First-principles data

WSSe in P-6m2 by HSE06@PBE => calculated smallest valence-to-conduction band gap at the same k-point 1.538 eV [measured: WSSe (alloy, P63/mmc): optical gap 1.77 eV (1 layer, micro-photoluminescence peak)]
GaAlAsSb in R3m, -2% biaxial strain in the (0001) plane by DFT-PBE => calculated smallest valence-to-conduction band gap at the same k-point 0.324 eV
Li2ZnTiH8 in P-1, +1.5% uniaxial strain along [001] by DFT-PBEsol => calculated smallest valence-to-conduction band gap at the same k-point 1.151 eV
MgCdGeSiO6 in R3, -3% biaxial strain in the (0001) plane by PBE0@PBE => calculated smallest valence-to-conduction band gap at the same k-point 6.168 eV
BaPbZr2O6 in Cm by HSE06@PBE => calculated smallest valence-to-conduction band gap at the same k-point 5.379 eV
HfWO5 in Pmn2_1 by DFT (LDA) => calculated smallest valence-to-conduction band gap at the same k-point 0.746 eV
PbZn3Se2Te2 in Cm by HSE06@PBE => calculated smallest valence-to-conduction band gap at the same k-point 2.038 eV
KBr in Fm-3m, on the lattice of KI by B3PW91 => calculated smallest valence-to-conduction band gap at the same k-point 5.470 eV [measured: unstrained KBr (rock-salt, Fm-3m): band gap 7.5 eV (approximate)]
In2Sc3N5 in R-3m by DFT (r2SCAN) => calculated smallest valence-to-conduction band gap at the same k-point 1.646 eV
GeSi3C4 in P3m1 by HSE06@PBE => calculated smallest valence-to-conduction band gap at the same k-point 4.367 eV
tantalum pentoxide in Cmmm, -0.8% uniaxial strain along [100] by DFT (r2SCAN) => calculated smallest valence-to-conduction band gap at the same k-point 3.306 eV [measured: unstrained Ta2O5 (Amm2): band gap 4.0 eV (powder, diffuse reflectance)]
HfZr3O8 in I-42m, +2% uniaxial strain along [110] by DFT-PBE => calculated smallest valence-to-conduction band gap at the same k-point 4.239 eV